We ran PET-MAD-S 1.6 (machine-learned potential) on CsKNO₈I in No. 119 (+1.2% [110] uniaxial strain) and found that its strain energy is 0.190 meV per atom and its uniaxial stress σ (positive in tension) is 0.239 GPa.
We ran MACE-MPA-0 (machine-learned potential) on PtCo₃GeSi₃ in No. 6 and found that its bulk modulus K is 178 GPa.
When Ti₃SiSe₈ in No. 12 (-1.6% biaxial strain parallel to (100)) is calculated with DFT (PBE), the DOS near EF (about ±0.4 eV) is 0.341 states/eV per atom.
We ran DFT (PBE) on Cd6S3Se2Te in P3m1 (+1.5% biaxial strain in the (0001) plane) and found that its out-of-plane strain normal to (0001) is -1.305 %.
When ordered YSc₂.₅Al₀.₅N₄ in No. 21 is calculated with DFT (PBEsol), the E_form is -1.8 eV/atom.
When CuAlTe₂ in No. 156 (-3% biaxial strain parallel to (0001)) is calculated with DFT (PBE), the mean atomic volume is 27 Å³/atom.
We ran r2SCAN0 on Ta₂O₅ in No. 65 (+2.25% biaxial strain in (001), no Poisson relaxation) and found that its calculated band-gap energy is 4.6 eV. As measured, unstrained Ta2O5 (Amm2) has a band gap of 4.0 eV (powder, diffuse reflectance).
We ran DFT (PBE) on VCrH in Cm and found that its cell parameter a is 4.335 Å, its length of lattice vector b is 2.879 Å, its unit cell dimension c is 4.375 Å, its mass density is 6.376 g/cc, its average nearest-neighbour interatomic distance is 1.783 Å and its cell angle beta (conventional cell) is 97.43 °.
When ordered Na₀.₅Li₀.₅TaO₃ in No. 146 is calculated with HSE06@PBE, the calculated band-gap energy is 5.2 eV.
We ran rev-vdW-DF2 on ordered W₀.₂₅Mo₀.₇₅Te₂ in No. 25 (+2% [100] uniaxial strain) and found that its effective mass of electrons is 0.52 m_0.
When PtNiCu2Al4 in Pmmm (-2% biaxial strain in the (001) plane) is calculated with DFT (PBEsol), the cell parameter a is 2.953 Å, the length of lattice vector b is 5.723 Å, the unit cell dimension c is 6.117 Å, the mass density is 7.853 g/cc, the average nearest-neighbour interatomic distance is 2.538 Å and the smallest first-neighbour distance of aluminum is 2.514 Å.
When Ca2CrAs2O9 in P21/m is calculated with PBE+U, the mean atomic volume is 13 Å³/atom.
We ran PET-OMat-S+D3(BJ) (machine-learned potential) on InB₇N₈ in No. 35 and found that its frequency of the lowest Γ-point optical mode (negative values denote imaginary frequencies) is -291.3 cm⁻¹.
When FeCoB₂ in No. 31 (+3% biaxial strain in (001), no Poisson relaxation) is calculated with DFT (PBEsol), the average nearest-neighbour interatomic distance is 1.977 Å, the smallest first-neighbour distance of boron is 1.844 Å and the longest B–neighbour distance in the first coordination sphere is 1.844 Å.
When ordered Ge₀.₅Si₀.₅C in No. 187 (+1% [0001] uniaxial strain) is calculated with HSE06@PBE, the calculated band-gap energy is 2.1 eV.
When ordered Sc₀.₅In₀.₂₅Al₀.₂₅N in No. 166 (R-3m ordering, 20% unlike pairs) is calculated with PET-MAD-S 1.6 (machine-learned potential), the total energy minus that of the R-3m configuration in which 40% of pairs are unlike is 0.118 meV per atom.